DFT results

tetradymite-type Sb2SeTe2 (R-3m), -1% biaxial strain in the (0001) plane | SevenNet-l3i5+D3(BJ) (machine-learned potential) | volume 29 A^3/atom; vs experiment: unstrained Sb2SeTe2 (R-3m): volume = 30.32 Å³/atom (302 K, diffraction)
MnPtSe2 (P-3m1) | DFT-PBE | electronic density of states near the Fermi level (within about 0.4 eV) 0.662 states/eV per atom | largest local magnetic moment (spin contribution) 3.732 μ_B